Compound; Symmetry; Case; Method; Remark; Result; expt.
intermetallic WNi₈; I4/mmm, tetragonal; -; r2SCAN, intrinsic part, bands filled at 300 K; without its moments; "r2SCAN spin Hall conductivity with spin polarization parallel to the spin current 25 ħ/e S/cm; r2SCAN SHC 678 ħ/e S/cm"; -
tetragonal copper(I) sulfide; -; -; HSE; -; calculated bandgap 1.47 eV; Cu2S (P21/c): band gap = 1.2 eV (p-type)
SnLuSbO₆; P312, trigonal; -; GGA-PBEsol; -; "mass density 7.42 g/cm³; decomposition energy (negative if stable) 29 meV/atom"; -
GeTe (germanium telluride); Pnma, orthorhombic; -; AMSET without the carriers' screening of phonons (r2SCAN's bands fitted to HSE06's, with spin-orbit coupling); -; electron mobility at n = 10¹⁹ cm⁻³ and 300 K (AMSET) 203 cm²/Vs; -
scandium gallium carbide (Sc₃GaC); Pm3̄m, cubic; -; r2SCAN, at 300 K with vibrations; -; equilibrium volume at room temperature (r2SCAN + phonons) 17.99 Å3/atom; -
AgSbTe; C2/m, monoclinic; -; r2SCAN+rVV10; -; atomic volume 27.9 Å3/atom; -
strontium yttrium fluoride (SrY₂F₈); C2/m, monoclinic; -; r²SCAN; -; atomic volume 13.2 Å3/atom; -
monoclinic zinc diphosphide; -; -; r²SCAN; -; r2SCAN-calculated ε_inf 9.08; -
gadolinium tungsten oxide (Gd₂W₂O₉); P2₁/c, monoclinic; -; r²SCAN; -; "r2SCAN BTE mean free path Λ50 at 50% thermal conductivity accumulation at room temperature 21.9 nm; four-phonon scattering fraction for heat-carrying modes at room temperature from the Boltzmann transport equation with r2SCAN 4.5 %"; -
Ga₂Cu₂Se₃S; C2, monoclinic; -; HISS; -; "calculated electronic band gap at the HISS level 2.04 eV; calculated HISS minimum direct gap minus fundamental gap 0.00 eV"; CuGaS0.5Se1.5 (alloy, I-42d): optical gap = 1.67 eV (absorption)
Ga₂Te₃ (gallium(III) telluride); Cc, monoclinic; -; HSE; -; calculated bandgap 1.36 eV; Ga2Te3 (sphalerite type, F-43m): band gap = 1.1 eV
Ti4CrBi2; I4/mcm; -; r2SCAN+rVV10; the magnetic order is undecided; "maximum local magnetic moment 0.94 μ_B; magnetisation μ0M 0.02 T; absolute DOS spin polarization at EF 26 %; energy of the lowest non-ferromagnetic order relative to the ferromagnetic state 3 meV per magnetic atom"; -
FeMg₃Si₂O₈; Pmc2₁, orthorhombic; -; r2SCAN+U; -; lowest optical phonon frequency 85 cm⁻¹; -
GaAsF6; R-3; -; DD-RSH-CAM with spin-orbit coupling; -; calculated bandgap difference (lowest direct − fundamental, DD-RSH-CAM) 0.19 eV; -
palladium silver germanide (Pd₆Ag₃Ge); P2₁/m, monoclinic; -; Meep, on r2SCAN; -; "248 nm extinction ratio as a wire-grid polarizer 18.9 dB; pass-axis transmittance of the wire grid at 248 nm 42 %"; -
bismuth gold selenide (BiAuSe); Pca2₁, orthorhombic; -; AMSET without the carriers' screening of phonons (r2SCAN's bands fitted to HSE06's, with spin-orbit coupling); -; "electron mobility at 600 K (AMSET) 227 cm²/Vs; AMSET power factor at 600 K and optimal electron doping 32.2 μW/(cm K²); thermoelectric power from AMSET for 10¹⁹ electrons/cm³ at 600 K -280 μV/K; zT_max (n-type, 600 K, assumed κ_lat) 1.09; AMSET electron mobility along the second-best axis at 600 K 177 cm²/Vs; Fröhlich scattering rate for electrons in the pristine material at 600 K 22.5 per ps"; -
intermetallic DyNiAl(202̄1) surface; P6̄2m, hexagonal; no spin; r²SCAN; -; E_surf 1.49 J/m2; -
BaHg2O3; Immm; (101) surface; r²SCAN; perhaps lowered by a distortion; E_surf 0.12 J/m2; -
intermetallic Mg₂Ni₃Zn(112̄2) surface; P6₃/mmc, hexagonal; no spin; r²SCAN; -; work function Φ 4.12 eV; -
Ni₈Ge₂B₃; Pmmn, orthorhombic; -; r2SCAN+rVV10, for the best-conducting or the mean polarisation; above a zero of ε1 at 0.51 eV that is too damped to count; Epl of the lowest plasmon mode (best-conducting or average polarization) 21.86 eV; -
SeF₆ (selenium hexafluoride); R3̄, rhombohedral; -; r2SCAN+rVV10; -; K0 13 GPa; -
K₃SiF₇; P4/mbm, tetragonal; -; BSE on r2SCAN; -; "linear dichroism at the F 1s absorption edge 0.76 Mb; BSE depth of the lowest-energy F K-edge XAS peak below the CBM 0.8 eV"; -
potassium lanthanum niobium oxide (KLa₂NbO₆); C2/m, monoclinic; -; r²SCAN; -; "mass density 5.32 g/cm³; decomposition energy (negative if stable) -32 meV/atom; cohesive energy of the solid 6.50 eV/atom"; -
GaZnPS; R3m, rhombohedral; -; r2SCAN with independent particles and HSE06's gap, where absorption reaches 1 per μm; by direct transitions alone, 0.44 eV above the indirect gap; photon energy at which the absorption coefficient reaches 1 μm⁻¹ 3.23 eV; -
Ac6P5; C2/m; -; r²SCAN; -; calculated bandgap 0.00 eV; -
Tb₂O₂Te (terbium oxytelluride); I4/mmm, tetragonal; -; r²SCAN; -; atomic volume 19.3 Å3/atom; volume = 19.32 Å³/atom (diffraction)
ordered Hg₀.₅Cd₀.₅Te(011̄8) surface; R3m, rhombohedral; -; r²SCAN; -; E_surf 0.21 J/m2; -
silver mercury bromide (Ag₆HgBr₈); Fm3̄m, cubic; -; r²SCAN; -; atomic volume 25.8 Å3/atom; -
NiNb₂O₆ (nickel niobate); Pbcn, orthorhombic; (211) face; r2SCAN+U; -; E_surf 1.08 J/m2; -
strontium lanthanum selenide (SrLa₂Se₄); I4̄2d, tetragonal; -; a fit to the RPA's screening (on r2SCAN's bands); -; inverse screening length 1.27 Å⁻¹; -
GaCrO3; R-3; temperature: 600; Boltzmann equation in r2SCAN+U; -; "r2SCAN+U BTE mode-averaged phonon linewidth normalized by frequency at 600 K 2.71 %; relative contribution of phonon coherences to the lattice thermal conductivity at 600 K (BTE, r2SCAN+U) 6.68 %"; -
cesium silver telluride (CsAgTe₃); C2/c, monoclinic; (001) face; r2SCAN+rVV10; -; E_surf 0.25 J/m2; -